First-principles data

When bixbyite In₂O₃ (#206) (-0.75% biaxial strain in the (111) plane) is calculated with SevenNet-l3i5 (machine-learned potential), the average volume per atom is 14 Å³/atom. In experiments on unstrained In2O3 (Ia-3), the volume is 12.94 Å³/atom (diffraction). When AlB3Sb4 (R3m) is calculated with r²SCAN, the average volume per atom is 21 Å³/atom. When Pt₃S₂Se₂Te₂ (#156) (+1.5% uniaxial strain along [11-20]) is calculated with rev-vdW-DF2, the average volume per atom is 21 Å³/atom. We ran PET-MAD-S 1.6 (machine-learned potential) on ordered Mg₀.₈Hg₀.₂Se (#166) and found that its average volume per atom is 21 Å³/atom.